Computed values

According to PBEsol, Mn2AlB2 MAB phase (Cmmm) has a cell volume per atom of 9 A^3/atom. In experiments on Mn2AlB2 (Cmmm), the volume is 9.35 Å³/atom (diffraction). At the PBE level, lithium metaniobate (LiNbO₃) (C2/m) shows a total energy with respect to the R3c structure of 39.50 meV per atom. According to rSCAN, EuAgBi (P6₃/mmc) (+2% biaxial strain in the (0001) plane) (remark: doubtful) has a density of states within about 0.2 eV of the Fermi energy of 0.568 states/eV per atom and a spin polarization P close to the Fermi level of 90.76 %. At the optB88-vdW level, WS2 (P63/mmc) (+1.2% biaxial strain in the (0001) plane) (remark: without LO-TO splitting) shows a highest Γ-point phonon frequency of 420 cm^-1. Experiment gives WS2 (P63/mmc) a highest zone-centre phonon of 438 cm⁻¹ (at 300 K, by infrared reflectance, on a pressed pellet). At the PW91 level, In3NAsSb (P3m1) (+1.6% biaxial strain in the (0001) plane) shows a density of states within about 0.4 eV of the Fermi energy of 0.146 states/eV per atom. At the GW (G0W0 from PBE) level, ordered AlP₀.₂₅Sb₀.₇₅ (Pmm2) shows a calculated E_g (direct) of 1.254 eV. According to PBE, ordered ZnS₀.₂Se₀.₄Te₀.₄ (R3m) (remark: doubtful: it includes the strain energy of another functional's geometry) has a ΔH_f of -0.6 eV/atom. According to PET-OMat-S (machine-learned potential), ordered Sn₁.₅Ge₁.₅N₄ (Pm) (-1.5% biaxial strain in the (001) plane) has an E(ε) − E(0) of 3.399 meV per atom and a mean in-plane stress σ_∥ (positive = tensile) of -2.517 GPa. According to MACE-MPA-0 (machine-learned potential), Si₄CSn₃ (Pm) (+0.8% uniaxial strain along [100]) has a cell volume per atom of 22 A^3/atom. At the PBE level, MgRuAs₂ (R3m) (on the lattice of MgRuP2) shows a ⟨d_NN⟩ of 2.343 angstrom and an avg. 1NN shell distance (As site) of 2.380 angstrom. According to PBEsol, YAl₂InN₄ (P2/m) has a lowest zone-center optical phonon frequency (negative if imaginary) of 119.1 cm^-1, a direction-averaged optical dielectric constant of 7.998 and an isotropically averaged refractive index n(λ → ∞) of 2.828. According to MACE-MPA-0 (machine-learned potential), cadmium metagermanate (CdGeO₃) (R3̄c) (-1% biaxial strain in the (0001) plane) has an E(ε) − E(0) of 2.878 meV per atom and a mean in-plane stress σ_∥ (positive = tensile) of -4.368 GPa. According to PBEsol, HfTa (P4/mmm) (on the lattice of NbTa) has a density of states within about 0.2 eV of the Fermi energy of 1.308 states/eV per atom. At the r2SCAN level, cerium hexaboride (CeB₆) (Pm3̄m) shows a cell volume per atom of 10 A^3/atom. Experimentally, it has a volume of 10.14 Å³/atom (298 K, diffraction). According to PW91, W2RuFe3 (Ama2) (+1% biaxial strain in the (010) plane) (remark: doubtful) has a density of states within about 0.4 eV of the Fermi energy of 1.141 states/eV per atom, a spin polarization P close to the Fermi level of 6.48 % and a highest spin magnetic moment among all atomic sites of 1.305 Bohr magnetons. According to SevenNet-l3i5 (machine-learned potential), alpha-quartz-type carbon dioxide has a cell volume per atom of 8 A^3/atom. Measurements on CO2 (Pa-3) find a volume of 14.82 Å³/atom (150 K, diffraction). At the PET-OMat-S (machine-learned potential) level, diiron trioxide (Fe₂O₃) (R3̄c) shows a cell volume per atom of 11 A^3/atom. In experiments on it, the volume is 10.06 Å³/atom (diffraction). At the PBE level, Ge₃C (C2/m) shows a density of states within about 0.2 eV of the Fermi energy of 0.075 states/eV per atom. At the PBE level, Li₂ZnSnH₈ (P1̄) (at 5 GPa) shows a calculated E_g (direct) of 1.961 eV. At the PET-OMat-S+D3(BJ) (machine-learned potential) level, HgZnS2 (P3m1) shows a modulus of rigidity (Hill average) of 22.67 GPa, an aggregate Young's modulus Y (VRH) of 60.63 GPa, a c11 of 86.29 GPa, a c12 of 46.41 GPa, a c13 of 44.63 GPa and a c33 of 121.1 GPa. According to PBE, CsCrP₂Se₇ (C2) (at 1.5 GPa) has a lattice parameter a of 9.129 angstrom, a unit cell dimension b of 10.03 angstrom, a unit-cell edge length c of 6.886 angstrom, a theoretical density of 4.256 g/cc, a ⟨d_NN⟩ of 2.365 angstrom and a shortest P–neighbor distance in the first coordination shell of 2.196 angstrom. At the PET-OMat-S (machine-learned potential) level, NaCl-type lanthanum monoarsenide (at 1 GPa) (remark: without LO-TO splitting) shows a highest Γ-point phonon frequency of 115 cm^-1. At the LDA level, Ge₂InGaTe₅ (P3m1) (at 2 GPa) shows a cell volume per atom of 26 A^3/atom. According to r2SCAN, lanthanum scandium oxide (LaScO₃) (P3m1) (at 4 GPa) (remark: doubtful) has a hole eff. mass (directional harmonic avg.) of 2.074 m0. At the revPBE level, ilmenite-type MgSnO3 (R-3) (-1.5% biaxial strain in the (0001) plane) shows a calculated E_g (direct) of 3.231 eV. According to PBE, ordered Sn₀.₅Ge₀.₂₅Si₀.₂₅O₂ (Imm2) (-3.6% biaxial strain in the (001) plane, other dimensions held) has a conduction-band effective mass of 0.25 m0. At the rigid-ion Morse (force field) level, Zr₃GeO₈ (I4̄2m) (-1.6% biaxial strain in the (001) plane) shows an E(ε) − E(0) of 11.44 meV per atom and a mean in-plane stress σ_∥ (positive = tensile) of -10.64 GPa. At the PBE+U level, KMnSnF₇ (Cmcm) shows a lattice parameter a of 6.697 angstrom, a unit cell dimension b of 10.96 angstrom and a unit-cell edge length c of 8.300 angstrom. At the PBEsol level, MgSnZn2O4 (P-42m) (+1.6% uniaxial strain along [001]) shows a cell volume per atom of 13 A^3/atom. According to RPBE, Tc2Al (I4/mmm) (-1.5% uniaxial strain along [001]) has a density of states within about 0.2 eV of the Fermi energy of 0.547 states/eV per atom and a Fermi-surface average of v_F of 4.371 10⁵ m/s. At the PBE level, MnNbP₂ (P3̄m1) shows a cell volume per atom of 14 A^3/atom. At the r2SCAN level, Co₃Ni₂Si₁₀ (Immm) shows a density of states within about 0.4 eV of the Fermi energy of 0.197 states/eV per atom.